{"formula": "MoNiGe2", "sg": "P4mm", "xc": "GGA-PBEsol", "volume [Å³ per atom]": 14.9}
{"formula": "Hf2Pd", "sg": "I4/mmm", "measured": "volume = 19.48 Å³/atom (diffraction)", "xc": "r²SCAN", "volume [Å³ per atom]": 19.2}
{"formula": "Cu5Si", "sg": "P-62m", "case": "-3% [11-20] uniaxial strain", "xc": "r²SCAN", "remark": "without LO-TO splitting", "top optical phonon [cm⁻¹]": 296}
{"formula": "Cs2RbGaF6", "sg": "R-3", "xc": "GGA-PBEsol", "remark": "without LO-TO splitting", "top optical phonon [cm⁻¹]": 513}
{"formula": "hexagonal MoP", "case": "(11-20) biaxial strain, ε = -1%", "xc": "r²SCAN", "resistivity at 300 K [μΩ cm]": 10.7}
{"formula": "rock-salt CaO", "measured": "volume = 13.92 Å³/atom (300 K, diffraction)", "xc": "PET-MAD-S 1.6 (machine-learned potential)", "volume [Å³ per atom]": 13.8}
{"formula": "Al6P2As3Sb", "sg": "P-4m2", "xc": "GGA-PBEsol", "remark": "doubtful", "static permittivity": 11.6}
{"formula": "Ga2GeSe", "sg": "I-42d", "case": "at 2 GPa", "xc": "MACE-MPA-0+D3(BJ) (machine-learned potential)", "remark": "without LO-TO splitting", "top optical phonon [cm⁻¹]": 277}
{"formula": "TaMoSi2P2", "sg": "P4mm", "xc": "GGA-PBEsol", "density [g/cm³]": 7.599, "mean distance to the nearest neighbour [Å]": 2.517, "lattice constant a [Å]": 3.381, "lattice constant c [Å]": 7.553, "mean distance from the Mo site to its 9 nearest neighbours [Å]": 2.579}
{"formula": "Hg3STeSe", "sg": "Cc", "xc": "optB86b-vdW", "remark": "doubtful: it includes the strain energy of another functional's geometry", "energy of mixing from Hg3SSe2 and Hg3STe2 in the Cc structure [meV/atom]": 1.867}
{"formula": "ZrGeO4", "sg": "Cmmm", "measured": "ZrGeO4 (I41/a): volume = 10.41 Å³/atom (diffraction)", "xc": "vdW-DF-cx", "volume [Å³ per atom]": 11.4}
{"formula": "CdCuSb2", "sg": "Amm2", "xc": "HSE", "remark": "doubtful: it includes the strain energy of another functional's geometry", "energy of formation [eV per atom]": 0.11}
{"formula": "Ta2Pb", "sg": "I4/mmm", "xc": "HSEsol", "density of states within about 0.2 eV of the Fermi level [states/eV per atom]": 0.291, "mean Fermi velocity [10⁵ m/s]": 6.257, "shear modulus (Hill average) [GPa]": 91.65, "Young's modulus (Hill average) [GPa]": 234.4, "elastic constant C11 [GPa]": 273.2, "elastic constant C12 [GPa]": 146.3}
{"formula": "ZnAl2HfO6", "sg": "R3", "xc": "r2SCAN+D3(BJ)-ATM", "volume [Å³ per atom]": 9.6}
{"formula": "Sr2CdP2", "sg": "Cmc21", "xc": "HSE", "calculated smallest direct gap [eV]": 1.618}
{"formula": "RbKAu2SeS", "sg": "Amm2", "xc": "r²SCAN", "remark": "without LO-TO splitting", "top optical phonon [cm⁻¹]": 321}
{"formula": "Ta2W", "sg": "I4/mmm", "xc": "r²SCAN", "elastic Debye temperature [K]": 241.4}
{"formula": "TiIrRhPt", "sg": "Pmmm", "case": "+3% [100] uniaxial strain", "xc": "r²SCAN", "lattice constant a [Å]": 3.924, "lattice constant b [Å]": 3.826, "lattice constant c [Å]": 3.868, "density [g/cm³]": 15.38, "mean distance to the nearest neighbour [Å]": 2.721, "shortest distance from Pt to its first shell of neighbours [Å]": 2.721}
{"formula": "BaZn2MgSi2O8", "sg": "P-3", "xc": "LDA", "energy of formation [eV per atom]": -2.91}
{"formula": "Nb2Se5", "sg": "Fdd2", "xc": "r²SCAN", "remark": "doubtful: this method may have relaxed the cell to another structure than the given one; without LO-TO splitting", "top optical phonon [cm⁻¹]": 371}
{"formula": "La4Sc2O9", "sg": "P3m1", "case": "on the lattice of La4Y2O9", "xc": "HSE06+BSE", "refractive index at 589 nm with excitons": 2.219}
{"formula": "MgCdO2", "sg": "R3m", "case": "under 2 GPa", "xc": "HSE", "calculated band gap [eV]": 2.19}
{"formula": "ScYPt2", "sg": "P4/mmm", "xc": "optB88-vdW", "density of states within about 0.2 eV of the Fermi level [states/eV per atom]": 0.617, "mean Fermi velocity [10⁵ m/s]": 6.213}
{"formula": "Zn2Ni3As", "sg": "R-3m", "xc": "r²SCAN", "density [g/cm³]": 8.412, "mean distance to the nearest neighbour [Å]": 2.380, "lattice constant a [Å]": 4.953, "lattice constant c [Å]": 10.64, "mean distance from the Zn site to its 16 nearest neighbours [Å]": 2.819}
{"formula": "RuPSe", "sg": "P21/c", "xc": "PBEsol+DMFT", "largest lasting moment of a d shell in the paramagnet [μB]": 0.000, "largest instantaneous moment of a d shell [μB]": 1.427}
{"formula": "Hg3ZnSe2Te2", "sg": "Amm2", "xc": "Stillinger-Weber (force field)", "shear modulus (Hill average) [GPa]": 17.77, "Young's modulus (Hill average) [GPa]": 47.68, "Poisson's ratio (Hill average)": 0.342, "longitudinal speed of sound in a polycrystal [km/s]": 3.110, "transverse speed of sound in a polycrystal [km/s]": 1.526, "elastic Debye temperature [K]": 165.3}
{"formula": "Hf2Zr2CN3", "sg": "P3m1", "xc": "r²SCAN", "energy of formation [eV per atom]": -1.64}
{"formula": "HfZrTiSe4S2", "sg": "Cm", "xc": "HSE06+D3(BJ)", "volume [Å³ per atom]": 21.9}
{"formula": "YHBrI", "sg": "R3m", "xc": "LDA", "calculated band gap [eV]": 2.87}
{"formula": "B2 AuMg", "sg": "Pm-3m", "case": "+2.25% biaxial strain in the (001) plane", "xc": "GGA-PBEsol", "remark": "without LO-TO splitting", "top optical phonon [cm⁻¹]": 201}
{"formula": "LaLi5F8", "sg": "I-4m2", "xc": "GGA-PBEsol", "remark": "doubtful", "hole mass (harmonic mean over directions) [m_e]": 3.861}
{"formula": "AlZn3", "sg": "R-3m", "xc": "HSE", "remark": "doubtful: it relaxed to a cell whose proportions differ from the given one's by over 8%", "bulk modulus [GPa]": 72}